Computed values

Task: estimate the PET-OMat-S+D3(BJ) (machine-learned potential) result for AlGaP2 (P-4m2) (3 + 3 superlattice).
Answer: volume 20.2 Å³ per atom

Q: What does r2SCAN give for CaO2 (Immm)?
A: The volume is 12.7 Å³ per atom.

Task: estimate the r2SCAN result for Nb3Al2 (P4/mbm).
Answer: volume 17.1 Å³ per atom

Task: estimate the PET-MAD-S 1.6 (machine-learned potential) result for Ga2AlN3 (P3m1) (at 5 gigapascals).
Answer: volume 10.8 Å³ per atom

As measured, unstrained BN (F-43m) has a volume of 5.91 Å³/atom (diffraction).
Task: estimate the LDA result for r-BN (under uniaxial strain of -1% in the [11-20] direction).
Answer: volume 8.6 Å³ per atom

Task: estimate the r²SCAN+rVV10 result for SNF (P-42_1c) (at 2 gigapascals).
Answer: volume 13.0 Å³ per atom

Q: What does PBEsol+D3(BJ) give for Mg5S4Te (R3m)?
A: The volume is 24.2 Å³ per atom.

Q: What does r²SCAN+D3(BJ) give for ZrTiGeS6 (P3m1)?
A: The volume is 20.4 Å³ per atom.

When CaTiN2 (Pmmn) is measured, the volume is 13.41 Å³/atom (293 K, diffraction).
Task: estimate the PBEsol result for CaTiN2 (I-42d).
Answer: volume 14.0 Å³ per atom

Task: estimate the SCAN+rVV10 result for Mo10AlSn (C2/m).
Answer: volume 15.7 Å³ per atom

Task: estimate the PET-OMAD-S (machine-learned potential) result for W2VB4 (Immm).
Answer: volume 9.2 Å³ per atom

Task: estimate the r2SCAN result for GaAlAs2 (R-3m).
Answer: volume 18.7 Å³ per atom